Task: estimate the vdW-DF-cx result for Al₂CuZnLi₄ [Cmmm, No. 65] (remark: doubtful: it includes the strain energy of another functional's geometry).
Answer: formation energy -0.09 eV/atom

Task: estimate the DFT-r2SCAN result for InHg₂AgSe₄ [I4̄2m, No. 121] (-2% (001) biaxial strain).
Answer: lattice constant a 6.045 Å, lattice constant c 12.49 Å, density 6.842 g/cm³, mean distance to the nearest neighbour 2.627 Å, shortest distance from Ag to its first shell of neighbours 2.632 Å and longest distance from Ag to its first shell of neighbours 2.632 Å

Task: estimate the r2SCAN+rVV10 result for CoNi [Pm3̄m, No. 221].
Answer: magnetic moment 1.33 μB/atom
Experimentally, CoNi (alloy, Fm-3m) has a saturation moment per atom of 1.235 μB (magnetic induction).

Task: estimate the DFT-HSE06 result for Mo₃V₂Zr [Cmmm, No. 65].
Answer: density of states within about 0.2 eV of the Fermi level 0.804 states/eV per atom

Q: What does DFT-HSE06 give for Sn₂PdTi₆ [P6̄2m, No. 189]?
A: The volume is 17.8 Å³/atom.

Q: What does PBEsol+D4+SOC give for FrRb3Br4 [Cmmm] (remark: without LO-TO splitting)?
A: The highest zone-center phonon is 97 cm-1.

Q: What does DFT-r2SCAN give for GaInYSc [P4mm, No. 99]?
A: The volume is 22.5 Å³/atom.

Q: What does r2SCAN+D3(BJ) give for InZnRh₂ [P4/mmm, No. 123] (constrained to the Rh₂ZnAl lattice)?
A: The density of states within about 0.2 eV of the Fermi level is 0.263 states/eV per atom and the mean Fermi velocity is 7.236 10⁵ m/s.

Q: What does rev-vdW-DF2 give for Au2GeSb [R3m]?
A: The calculated band gap is 0.00 eV.

Q: What does PET-OMat-S (machine-learned potential) give for In₂Al₃As₃Bi₂ [R3m, No. 160]?
A: The volume is 29.4 Å³/atom.

Task: estimate the LAK result for MoPAs [Cmc2₁, No. 36] (-0.75% (001) biaxial strain).
Answer: density of states within about 0.2 eV of the Fermi level 0.146 states/eV per atom

Task: estimate the r2SCAN+D3(BJ) result for Ga2Se2S [Cm].
Answer: calculated band gap 1.38 eV

Q: What does MS-B86bl give for Y3BiO [Pm-3m]?
A: The density of states within about 0.4 eV of the Fermi level is 0.989 states/eV per atom.

Q: What does MACE-MPA-0 (machine-learned potential) give for Ca₄AsSbO [I4mm, No. 107]?
A: The bulk modulus is 45 GPa.

Task: estimate the DFT-r2SCAN result for CuPS₃ [P4₂/mnm, No. 136].
Answer: static dielectric constant 8.4

Task: estimate the r2SCAN-L result for IrCu₂Ti [Fm3̄m, No. 225].
Answer: formation energy -0.15 eV/atom

Q: What does BEEF-vdW give for AgRh₂La₂ [P2/m, No. 10] ((001) plane strained biaxially by +2.4%, remaining dimensions unchanged)?
A: The calculated band gap is 0.00 eV.

Task: estimate the PET-OMat-S (machine-learned potential) result for AlCo₇ [Fm3̄m, No. 225].
Answer: lowest optical phonon at the zone centre (negative if imaginary) 91.26 cm⁻¹

Task: estimate the PET-OMAD-S (machine-learned potential) result for Pt₂NbZn [P4/mmm, No. 123].
Answer: formation energy -0.62 eV/atom

Q: What does DFT-HSE06 give for AsNO [P4̄, No. 81] (constrained to the PNO lattice)?
A: The calculated smallest direct gap is 3.924 eV.

Q: What does DFT-PBEsol give for Al4NP2As [Pm] (on the lattice of Ga4NP2As)?
A: The calculated band gap is 0.00 eV.

Task: estimate the DFT-PBEsol result for InCdGaF6 [P312] (remark: without LO-TO splitting).
Answer: highest zone-center phonon 482 cm-1

Task: estimate the MACE-MPA-0 (machine-learned potential) result for AgMoZr₂ [P4/mmm, No. 123].
Answer: lowest optical phonon at the zone centre (negative if imaginary) 88.08 cm⁻¹

Q: What does DFT-HSE06 give for ScHgRbF₆ [P312, No. 149]?
A: The formation energy is -3.01 eV/atom.